DFT results

compound  space group  system  theory  remark  result  expt.
Pb2Cd3S4Se  Imm2  +1.5% biaxial strain in the (001) plane, other dimensions held  rev-vdW-DF2  -  directional harmonic mean hole mass ⟨1/mh*⟩⁻¹ 0.913 m_0  -
ordered PbZr₀.₅Ti₀.₅O₃  P4mm  ordering with P4mm symmetry, 33% of pairs unlike  GGA-PBE  -  D_calc 7.471 g/cm³; average nearest-neighbor distance 2.060 angstrom  -
SeTeW  -  freestanding sheet  GGA-PBE  -  average in-plane Young's modulus Y2D 99.68 N/m  -
ordered TaW₀.₅Mo₀.₅S₄  Cm  -  DFT-LDA  -  volume per atom 17.4 Å^3/atom  -
SnGeN2  Ima2  +1.5% biaxial strain in the (001) plane, other dimensions held  r²SCAN  -  directional harmonic mean hole mass ⟨1/mh*⟩⁻¹ 0.571 m_0  -
InLa₂Ru₆Si₃  Pmm2  -3% strain applied along the [001] axis  RPBE  -  density of states N(E) averaged over approximately EF ± 0.4 eV 0.831 states/eV per atom  -
ordered Mg₀.₅Zn₀.₅O  R3m  (0001) plane strained biaxially by +1.2%  GGA-PBEsol  -  volume per atom 12.0 Å^3/atom  -
W3Ru3AlSi2  P-62m  at 2 GPa  GGA-PBE  -  dilatation ΔV/V -0.836 %  -
TaNb2N3  Cm  -0.8% biaxial strain in the (001) plane  r²SCAN  -  density of states N(E) averaged over approximately EF ± 0.2 eV 0.055 states/eV per atom; E_strain 3.343 meV per atom; direction-averaged in-plane stress σip (positive for tension) -5.948 GPa  -
GdLaO₃  P3m1  -  SevenNet-0 (machine-learned potential)  -  E_f -3.46 eV/atom  -
palladium (Pd)  -  -  DFT-LDA  -  bulk modulus 228 GPa  bulk modulus 190.9 GPa (fcc)
strontium magnesium tungstate (Sr₂MgWO₆)  I4/m  +1.6% strain applied along the [001] axis  GGA-PBE  -  E_strain 1.696 meV per atom; uniaxial normal stress (compression negative) 2.586 GPa  -
H₈Li₂TiZn  P-1  +3% strain applied along the [001] axis  PET-OMat-S (machine-learned potential)  doubtful: it relaxed to a cell whose proportions differ from the given one's by over 8%  E_strain 0.075 meV per atom; uniaxial normal stress (compression negative) 0.112 GPa  -
SnPS3  -  sheet  GGA-PBE  doubtful  directional harmonic mean hole mass ⟨1/mh*⟩⁻¹ 3.248 m_0  -
ordered Ge₀.₂Si₀.₈C  R3m  (0001) plane strained biaxially by +3%  PET-OMat-S (machine-learned potential)  -  volume per atom 11.4 Å^3/atom  -
LiAuSb  P4222  -  rev-vdW-DF2  -  E_f -0.15 eV/atom  -
W3Hf2Si10  C2/m  -  GGA-PBEsol  -  density of states N(E) averaged over approximately EF ± 0.4 eV 0.270 states/eV per atom  -
CdMnS2  Cm  +2.4% uniaxial strain along [100]  GGA-PBE  -  maximum atom-resolved spin moment 4.199 μB; E_strain 2.001 meV per atom; uniaxial normal stress (compression negative) 1.202 GPa  -
La₂LuO₆Sc  Pm  +1% strain applied along the [001] axis  r²SCAN  -  calculated VBM–CBM gap 4.14 eV  -
Al₂C₂Ti₃Y₃  P4mm  -  PET-OMat-S (machine-learned potential)  -  bulk modulus 95 GPa  -
ordered Sn₀.₇₅Ge₀.₂₅Se  Cm  -  DFT-LDA  without LO-TO splitting  highest optical phonon frequency at Γ 160 cm⁻¹  -
Cu₃Sn  P6₃/mmc  -  PBE+rVV10L  -  E_f -0.02 eV/atom  Cu3Sn (ε): formation enthalpy -31 kJ/mol (298 K)
AlGeTa₂  Immm  -  PET-OMAD-S (machine-learned potential)  -  lowest optical-branch frequency at the BZ center (negative for an imaginary mode) -74.62 cm⁻¹  -
4H-germanium carbide  -  (0001) plane strained biaxially by +1%  MACE-MPA-0 (machine-learned potential)  -  volume per atom 12.6 Å^3/atom  -
ordered Na₂S₀.₅Se₀.₅  P4/mmm  +2% equibiaxial strain in (001), other strain components zero  r2SCAN+D3(BJ)  -  E_strain 3.662 meV per atom; direction-averaged in-plane stress σip (positive for tension) 1.349 GPa  -
NaYAsBr  R3m  at 8 GPa  PBEsol0  -  calculated VBM–CBM gap 2.78 eV  -
CoGa₅In₅La₂  I-4m2  (100) plane strained biaxially by +1%  PET-OMat-S (machine-learned potential)  -  volume per atom 24.2 Å^3/atom  -
HfSnSe4  -  sheet, on the lattice of HfSnS4  GGA-PBE  -  density of states N(E) averaged over approximately EF ± 0.2 eV 0.198 states/eV per atom  -
CdZn4S5  I-4m2  on the lattice of CdZn4Se5  r²SCAN  -  CBM effective mass 0.16 m_0  -
cadmium telluride (CdTe)  P6₄22  -1% strain applied along the [0001] axis  GGA-PBE  -  E_strain 0.367 meV per atom; uniaxial normal stress (compression negative) -0.329 GPa  -
AuCl₄In  C2/m  -  HSE  -  calculated VBM–CBM gap 2.23 eV  -
rock salt yttrium monosulfide  -  -  optB88-vdW  -  volume per atom 21.2 Å^3/atom  volume 20.65 Å³/atom (diffraction)